DFT results

Calculations on HfPd<sub>4</sub>Te<sub>5</sub>Se<sub>5</sub> (P3m1, trigonal) with r2SCAN+rVV10 yield a theoretical energy band gap of 0.00 eV.

With DFT-PBEsol, we obtain for Ba2CaOsO6 (Fm-3m) (+0.5% biaxial strain in the (111) plane) (remark: not the ground state) a D(E) averaged from about 0.2 eV below to about 0.2 eV above E<sub>F</sub> of 0.520 states/eV per atom, a DOS spin polarization near E<sub>F</sub> of 63.51 %, a largest atomic spin magnetic moment of 1.085 μB, an E<sub>strain</sub> of 0.331 meV per atom and an average in-plane stress (tensile positive) of 0.947 GPa.

Calculations on H12CrP4Cl2I (C2/m) with PET-OMat-S (machine-learned potential) yield a softest optical mode frequency at q = 0 (negative if unstable) of 24.65 1/cm.

With HSEsol, we obtain for GaAlPSb (Pmm2) (remark: doubtful: the step to a band edge, which was taken from another method's bands, may not hold here) a theoretical energy band gap of 0.92 eV.

With DFT-PBE, we obtain for Mg<sub>14</sub>CuCoO<sub>16</sub> (P4/mmm, tetragonal) a largest atomic spin magnetic moment of 2.228 μB.

With GLLB-SC, we obtain for ordered In<sub>0.75</sub>Al<sub>0.25</sub>P<sub>0.75</sub>As<sub>0.25</sub> (P3m1, trigonal) an electron effective mass m* of 0.10 m_e.

With SevenNet-0 (machine-learned potential), we obtain for Cu<sub>2</sub>CdO<sub>4</sub> (I4<sub>1</sub>/amd, tetragonal) a cell volume per atom of 12.7 Å3/atom.

With DFT-PBE, we obtain for HfGe<sub>3</sub>Si<sub>2</sub>N<sub>8</sub> (Pm, monoclinic) a Hf-site bond length averaged over the 4 nearest neighbours of 1.995 Å.

Calculations on ordered Cd<sub>0.75</sub>Zn<sub>0.25</sub>S<sub>0.25</sub>Se<sub>0.75</sub> (R3m, rhombohedral) with rev-vdW-DF2 yield a cell volume per atom of 27.0 Å3/atom.

With DFT-PBE, we obtain for InBP<sub>2</sub> (P-4m2, tetragonal) a cell volume per atom of 18.1 Å3/atom.

Calculations on TaVMoC2 (R3m) with DFT-PBE yield a formation enthalpy of -0.42 eV/atom.

Calculations on tetragonal zirconium trialuminide (under 10 GPa) with DFT-PBEsol yield a theoretical energy band gap of 0.00 eV. In experiments on ZrAl3 (tetragonal, I4/mmm) at ambient pressure, the band gap is 0 eV (a metal, no gap).

With DFT-PBE, we obtain for HfO2 (Pca21) a volumetric mass density of 10.35 g/cm^3, a cell length a of 5.268 Å, a b-axis lattice constant of 5.048 Å, a c of 5.079 Å and a Hf-site bond length averaged over the 7 nearest neighbours of 2.156 Å. Experiment gives HfO2 (phase not stated) a density of 10.108 g/cm³ (X-ray diffraction).

With RPBE, we obtain for Pb<sub>6</sub>S<sub>5</sub>Se (P-3m1, trigonal) (remark: doubtful: it includes the strain energy of another functional's geometry) a formation enthalpy of -0.64 eV/atom.

With r2SCAN+D3(BJ), we obtain for PAsO4 (Pnma) (-2% biaxial strain in the (100) plane) a cell length a of 8.459 Å, a b-axis lattice constant of 4.933 Å, a c of 6.973 Å, a volumetric mass density of 3.878 g/cm^3, an avg. NN distance r<sub>NN</sub> of 1.572 Å and a min. P–1NN distance of 1.479 Å. As measured, PAsO4 (Pnma) has a = 8.431, b = 5.023, c = 7.204 Å (diffraction, on the paper's own axes).

With MACE-MPA-0 (machine-learned potential), we obtain for EuSrSeTe (R3m, rhombohedral) (uniaxial strain ∥ [0001]: -4.5%, transverse dimensions constant) an E<sub>strain</sub> of 13.81 meV per atom and a uniaxial stress (tension positive) of -3.000 GPa.